{"formula": "hexagonal Sc3Pd2Sn4", "sg": "No. 174", "xc": "HISS+SOC", "atomic volume [Å^3/atom]": 21.0}
{"formula": "MnRh", "sg": "Pm-3m", "measured": "volume 14.20 Å³/atom (diffraction)", "xc": "PET-OMat-S (machine-learned potential)", "atomic volume [Å^3/atom]": 13.9}
{"formula": "orthorhombic LaBiSc2O6", "sg": "No. 31", "xc": "r2SCAN", "atomic volume [Å^3/atom]": 13.3}
{"formula": "monoclinic ZrWSnS6", "sg": "No. 8", "xc": "r2SCAN+D3(BJ)", "atomic volume [Å^3/atom]": 21.3}
{"formula": "ZnGa2SiO6", "sg": "P-6m2", "case": "at 8 GPa", "xc": "r2SCAN+D3(BJ)", "atomic volume [Å^3/atom]": 9.8}
{"formula": "Ba2LaCoO6", "sg": "Fm-3m", "xc": "PET-OMat-S (machine-learned potential)", "atomic volume [Å^3/atom]": 15.0}
{"formula": "MgMoO4", "sg": "C2/c", "measured": "MgMoO4 (C2/m): volume 13.23 Å³/atom (293 K, diffraction)", "xc": "rVV10", "atomic volume [Å^3/atom]": 12.1}
{"formula": "monoclinic Cu2HfTe3", "sg": "No. 11", "measured": "Cu2HfTe3 (C2/m): volume 24.42 Å³/atom (diffraction)", "xc": "optPBE-vdW", "atomic volume [Å^3/atom]": 27.1}
{"formula": "In2Ga3As2Bi3", "sg": "Imm2", "xc": "PBEsol", "atomic volume [Å^3/atom]": 30.2}
{"formula": "monoclinic Ag4Au5Cu", "sg": "No. 10", "xc": "HSE06", "atomic volume [Å^3/atom]": 17.0}
{"formula": "Sr2LaTaO6", "sg": "R-3", "xc": "SevenNet-0 (machine-learned potential)", "atomic volume [Å^3/atom]": 15.6}
{"formula": "monoclinic Hf2SnSiO8", "sg": "No. 10", "xc": "PBEsol", "atomic volume [Å^3/atom]": 11.2}
{"formula": "Hf4NbN4", "sg": "I4/m", "xc": "r2SCAN", "atomic volume [Å^3/atom]": 12.6}
{"formula": "hexagonal ScMnGe", "sg": "No. 189", "xc": "PBEsol", "atomic volume [Å^3/atom]": 15.7}
{"formula": "hexagonal YPd2Zn3", "sg": "No. 191", "xc": "vdW-DF-cx", "atomic volume [Å^3/atom]": 16.6}
{"formula": "orthorhombic SiGe", "sg": "No. 51", "xc": "Tersoff (force field)", "atomic volume [Å^3/atom]": 21.3}
{"formula": "ilmenite CdSnO3", "sg": "R-3", "xc": "PET-OMAD-S+D3(BJ) (machine-learned potential)", "atomic volume [Å^3/atom]": 12.8}
{"formula": "open-framework Si (Si24)", "sg": "Cmcm", "case": "+1.6% uniaxial strain along [001]", "measured": "unstrained Si (Fd-3m): volume 20.02 Å³/atom (diffraction)", "xc": "r2SCAN", "atomic volume [Å^3/atom]": 21.9}
{"formula": "Mg2HfPb", "sg": "P4/mmm", "xc": "PBEsol", "atomic volume [Å^3/atom]": 21.4}
{"formula": "rhombohedral TlUF6", "sg": "No. 148", "xc": "SevenNet-0 (machine-learned potential)", "atomic volume [Å^3/atom]": 18.9}
{"formula": "ReFe2Si", "sg": "Fm-3m", "xc": "PBEsol", "atomic volume [Å^3/atom]": 11.6}
{"formula": "hexagonal CoPd3", "sg": "No. 194", "xc": "r2SCAN+rVV10", "atomic volume [Å^3/atom]": 14.0}
{"formula": "hexagonal CuAlSe2", "sg": "No. 194", "measured": "CuAlSe2 (I-42d): volume 21.54 Å³/atom (diffraction)", "xc": "PET-OMAD-S (machine-learned potential)", "atomic volume [Å^3/atom]": 21.6}
{"formula": "monoclinic ScC2", "sg": "No. 12", "xc": "r2SCAN", "atomic volume [Å^3/atom]": 11.2}